BiGaPt6 (space group P4/mmm) / r2SCAN / volume: 16.3 Å³/atom
Al2GaSb3 (space group I-4m2), -1% [001] uniaxial strain / MACE-MPA-0 (machine-learned potential) / energy relative to the unstrained cell: 0.418 meV/atom / uniaxial stress, positive in tension: -0.445 GPa
AgGaOTe (space group R3m) / SCAN (remark: doubtful) / mean Fermi velocity: 7.006 10⁵ m/s
HgCdCe2O6 (space group R32), +1.2% (11-20) biaxial strain / CHGNet 0.3.0+D3(BJ) (machine-learned potential) / energy relative to the unstrained cell: 1.272 meV/atom / mean in-plane stress, positive in tension: 1.181 GPa
AgAlMo2O8 (space group P2), -4.5% biaxial strain in the (001) plane, other dimensions held / PBE / mean distance to the nearest neighbour: 1.850 Å / shortest distance from Ag to its first shell of neighbours: 2.116 Å / longest distance from Ag to its first shell of neighbours: 2.228 Å
SnGe2SiO8 (space group C2/m), +1% (001) biaxial strain / PBEsol / hole mass (harmonic mean over directions): 1.390 m_e / energy relative to the unstrained cell: 2.165 meV/atom / mean in-plane stress, positive in tension: 3.837 GPa
Ta3AlC2 (space group P63/mmc), -1% uniaxial strain along [1-100] / PBE / theoretical band gap: 0.00 eV
vacancy-ordered double perovskite SnCs2Cl6 (space group Fm-3m) / MACE-MPA-0 (machine-learned potential) / volume: 34.6 Å³/atom [measured: volume 30.97 Å³/atom (diffraction)]
Ir2TlPb2 (space group P-3m1), -1.2% uniaxial strain along [0001] / PBE / theoretical band gap: 0.00 eV
TiHf2ZrS8 (space group C222), +3% [001] uniaxial strain / TPSS / theoretical smallest direct gap: 0.253 eV
AlCuCo (space group F-43m) / SCAN / density of states within about 0.2 eV of the Fermi level: 1.063 states/eV per atom / mean Fermi velocity: 3.120 10⁵ m/s / spin polarisation near the Fermi level: -64.01 % / largest spin moment on one atom: 1.643 μB
PbGeSi14 (space group P-42m) / GFN1-xTB (tight binding) (remark: without LO-TO splitting) / highest zone-center phonon: 440 cm-1
TaTi3Zn2Si2 (space group Cmcm) / PET-MAD-S 1.6 (machine-learned potential) / formation energy: -0.41 eV/atom
Sn3As2 (space group Pn-3m) / HSE03 / theoretical band gap: 0.00 eV
Al4In3P3As4 (space group R3m), -1.6% [0001] uniaxial strain / LDA / theoretical smallest direct gap: 0.854 eV
Cd2Zn2LaNaP4 (space group Pm), +3% [010] uniaxial strain / PBEsol / volume: 21.1 Å³/atom